Simulation summary

Mg2MnNpO8 [Cmmm] by r²SCAN => volume 11.1 Å³/atom
MnAu4 [Immm] by r²SCAN => formation energy -0.18 eV/atom
Y4CP [C2/c] by r2SCAN+rVV10 => magnetisation 0.052 T, spin polarisation at Fermi level 23 %
C9H10N4O3 [P-1] by r2SCAN+rVV10 => nearest neighbours (C–C) 1.38 Å
C4H14Cl4CuN2 [P21/c] by r2SCAN+rVV10 => electron mass (at 4° from c) 5.1 m_e, electron mass (along b) 5.1 m_e, electron mass (at 4° from the normal to the bc plane) 24 m_e
K2Se2 [P-62m] by HSE06 => calculated least direct gap 2.23 eV, calculated band gap with spin-orbit coupling 1.55 eV, calculated least direct gap with spin-orbit coupling 2.12 eV
La6Ge2BiTe3 [C2/m] by r2SCAN+rVV10 => band centre from the Fermi level (filled shells, Ge 4p) -1.26 eV, electrons per atom (filled shells, Bi 6s) 1.5, band centre from the Fermi level (filled shells, Bi 6s) -10.66 eV, electrons per atom (filled shells, Bi 6p) 3.6, band centre from the Fermi level (filled shells, Bi 6p) -2.08 eV, electrons per atom (filled shells, Te 5s) 1.6
Sc2PtGe2 [P4/mbm] by r²SCAN => absorption of a small sphere in water (400 to 700 nm) 12 μm²/μm³, absorption of a small sphere in water (700 to 1350 nm) 5.1 μm²/μm³
Ni2AuZn [P4/mmm] by r²SCAN => shear modulus 66.7 GPa, Young's modulus 178 GPa, Poisson ratio 0.33, density 12.3 g/cm³, hydrostatic bulk modulus 178 GPa, universal anisotropy index 1.1
MgSbO2Br [P21/m] by r2SCAN+rVV10 => hole mass (at 18° from c) 0.49 m_e, hole mass (along b) 0.87 m_e, hole mass (at 18° from the normal to the bc plane) 3.7 m_e
AgGe13Si17P [Pm] by r²SCAN => field gradient Vzz (Ag) 21.6 ×10²¹ V/m², field gradient's asymmetry (Ag) 0.21, field gradient Vzz (P) 4.72 ×10²¹ V/m², field gradient's asymmetry (P) 0.31
Sr2CaPuO6 [P21/c] by r²SCAN => effective density of valence states at 300 K 2.5e+20 per cm³, distance to the next valence band of its spin 0.00 eV, distance to the valence top of the other spin 1.35 eV
Ba8In2Sn [C2/m] by r²SCAN => states at the Fermi level 0.36 per eV per atom
NbRh4Zn3 [P4/mmm] by r²SCAN => bulk modulus 210 GPa
Li4FePo3O12 [P2] by r2SCAN shifted to the HSE06 gap => calculated onset above band gap 0.15 eV, onset of direct absorption at 10 per μm 1.23 eV, direct absorption at 589 nm 14 per μm, efficiency of an ideal solar cell 0.5 μm thick by direct absorption 22.2 %
Na2PaPuSe4 [P2/m] by r2SCAN+rVV10 => mean Bader basin volume (Na) 9.5 Å³, mean Bader basin volume (Pa) 22.1 Å³, mean Bader basin volume (Pu) 22.0 Å³, mean Bader basin volume (Se) 36.4 Å³
Sc6Zn2CO [Fm-3m] by r²SCAN => absorption of a small sphere in water (400 to 700 nm) 16 μm²/μm³, absorption of a small sphere in water (700 to 1350 nm) 4.1 μm²/μm³
B2 VRu [Pm-3m] by r²SCAN => volume 13.4 Å³/atom [measured: volume = 13.37 Å³/atom (diffraction)]
cubic double perovskite NaBa2OsO6 by HSE06 => calculated band gap 1.12 eV
Li2CoCl4 [P2/m] by r2SCAN+U => electron mass (along b) 13 m_e
ScRhIn [P-62m] by r²SCAN (remark: metallic, and in good metals electrons carry most of the heat) => bulk over shear modulus 3.47, longitudinal sound speed 4.58 km/s, transverse sound speed 2.09 km/s, mean sound speed 2.35 km/s, Debye temperature 265 K, minimum lattice thermal conductivity 0.69 W/(m K)
ScRu4Sn6 [I-42m] by r²SCAN => volume 20.7 Å³/atom
AgAu15In4 [P4/mmm] by r²SCAN => states at the Fermi level per eV per atom of its element (Ag 4d) 0.041, states at the Fermi level per eV per atom of its element (Au 5d) 0.10, states at the Fermi level per eV per atom of its element (In 5s) 0.14, states at the Fermi level per eV per atom of its element (In 5p) 0.47
ordered Mg0.25Hg0.75Se [P-43m] by HSE06 => calculated least direct gap 0.76 eV, calculated band gap with spin-orbit coupling 0.64 eV, calculated least direct gap with spin-orbit coupling 0.64 eV